DFT results

Q: What does PBEsol give for zinc- and hafnium-codoped wurtzite AlN, with 4.17% and 4.17% of cation sites occupied, respectively (stress-free, one quasi-random Al44Zn2Hf2N48 cell) (remark: not checked against measurements)?
A: The lattice parameter a is 3.139 angstrom and the cell parameter c is 5.003 angstrom.

Q: What does LDA give for rock salt AlN with In on 8.33% of the cation sites (stress-free, one quasi-random Al44In4N48 cell) (remark: not checked against measurements)?
A: The lattice parameter a is 4.075 angstrom.

Q: What does PBEsol give for Ti$_{2}$Cd (No. 139)?
A: The lattice parameter a is 2.820 angstrom and the cell parameter along the c axis is 13.285 angstrom.
In experiments on it, a = 2.865, c = 13.42 Å (powder, X-ray diffraction).

Q: What does PBEsol give for Y-doped wurtzite Al$_{0.75}$Sc$_{0.25}$N with Y on 16.7% of cation sites ((0001) film at -1% biaxial strain, one quasi-random Al28Sc12Y8N48 cell) (remark: not checked against measurements)?
A: The lattice parameter a is 3.324 angstrom and the cell parameter c is 5.099 angstrom.

Task: estimate the r2SCAN+rVV10 result for HfO$_{2}$:(Sc,H) in the polar Pca2₁ phase, 3.12% cation-site Sc and 1.56% anion-site H (stress-free, one quasi-random Hf31ScO63H cell) (remark: not checked against measurements).
Answer: lattice parameter a 5.226 angstrom, cell parameter b 5.017 angstrom and cell parameter c 5.045 angstrom

Q: What does PBEsol give for planar-constrained hexagonal h-AlN with 33.3% of the cations replaced by Mg and 16.7% by V (stress-free, one quasi-random Al24Mg16V8N48 cell) (remark: not checked against measurements)?
A: The lattice parameter a is 3.401 angstrom and the cell parameter c is 4.170 angstrom.

Q: What does r²SCAN give for Ge- and Ti-codoped o-Hf$_{0.5}$Zr$_{0.5}$O$_{2}$ (Pca2₁), Ge at 3.12% and Ti at 3.12% of the cation sublattice (stress-free, one quasi-random Hf15Zr15GeTiO64 cell) (remark: not checked against measurements)?
A: The lattice parameter a is 5.283 angstrom, the cell parameter b is 5.031 angstrom and the cell parameter c is 5.065 angstrom.

Task: estimate the LDA result for TiO$_{2}$:Ca,F (rutile, 1 Ca_Ti + 2 F_O in 16 f.u.) (lowest arrangement found, stress-free, space group P1, the ideal rutile cell's axes a ≤ b) (remark: not checked against measurements; the rutile cell can't hold a distortion that may lower it).
Answer: lattice parameter a 4.577 angstrom, unit-cell edge length b 4.581 angstrom, unit-cell edge length c 2.958 angstrom, cell volume per formula unit 31.01 Å³ and maximum deviation from 90° of the angles between lattice vectors 0.4 degrees

Task: estimate the r2SCAN+rVV10 result for TiO$_{2}$:Lu,F (rutile, 1 Lu_Ti + 1 F_O in 8 f.u.) (lowest arrangement found, stress-free, space group Imm2, the ideal rutile cell's axes a ≤ b) (remark: not checked against measurements).
Answer: lattice parameter a 4.636 angstrom, unit-cell edge length b 4.636 angstrom, unit-cell edge length c 3.017 angstrom, cell volume per formula unit 32.41 Å³ and maximum deviation from 90° of the angles between lattice vectors 1.7 degrees

Q: What does HSE06 give for Pb-substituted polar orthorhombic HfO$_{2}$ with Pb on 3.12% of cation sites and 1.56% of the O sites vacant to compensate it (stress-free, one quasi-random Hf31PbO63 cell) (remark: not checked against measurements)?
A: The lattice parameter a is 5.262 angstrom, the cell parameter b is 5.033 angstrom and the cell parameter c is 5.080 angstrom.

Q: What does PBEsol give for layered hexagonal (held flat) Al0.67Sc0.33N with Ga on 33.3% of the cation sites (stress-free, one quasi-random Sc16Al16Ga16N48 cell)?
A: The lattice parameter a is 3.445 angstrom and the cell parameter c is 4.397 angstrom.

Q: What does LDA give for planar-constrained hexagonal h-ZnO with 16.7% of the cations replaced by Li and 16.7% by B (stress-free, one quasi-random Zn32Li8B8O48 cell) (remark: not checked against measurements)?
A: The lattice parameter a is 3.245 angstrom and the cell parameter c is 4.423 angstrom.

Task: estimate the r2SCAN+rVV10 result for an anatase TiO$_{2}$ supercell of 12 formula units with 2 Mg and 4 Ta substituting for Ti (lowest arrangement found, stress-free, space group P-1, the ideal anatase cell's axes a ≤ b) (remark: not checked against measurements).
Answer: lattice parameter a 3.821 angstrom, unit-cell edge length b 3.823 angstrom, unit-cell edge length c 9.779 angstrom, cell volume per formula unit 35.71 Å³ and maximum deviation from 90° of the angles between lattice vectors 0.1 degrees

Task: estimate the PBEsol result for wurtzite AlN with Zn on 16.7% of the cation sites and Si on 16.7% of the cation sites ((0001) film at -3% biaxial strain, one quasi-random Al32Zn8Si8N48 cell) (remark: not checked against measurements).
Answer: lattice parameter a 3.012 angstrom and cell parameter c 5.091 angstrom

Q: What does PBEsol give for Gd-doped wurtzite GaN with Gd on 33.3% of cation sites (stress-free, one quasi-random Ga32Gd16N48 cell) (remark: not checked against measurements)?
A: The lattice parameter a is 3.405 angstrom and the cell parameter c is 5.347 angstrom.

Task: estimate the LDA result for magnesium- and zirconium-codoped wurtzite AlN, with 16.7% and 16.7% of cation sites occupied, respectively ((0001) film at -3% biaxial strain, one quasi-random Al32Mg8Zr8N48 cell) (remark: not checked against measurements).
Answer: lattice parameter a 3.129 angstrom and cell parameter c 5.141 angstrom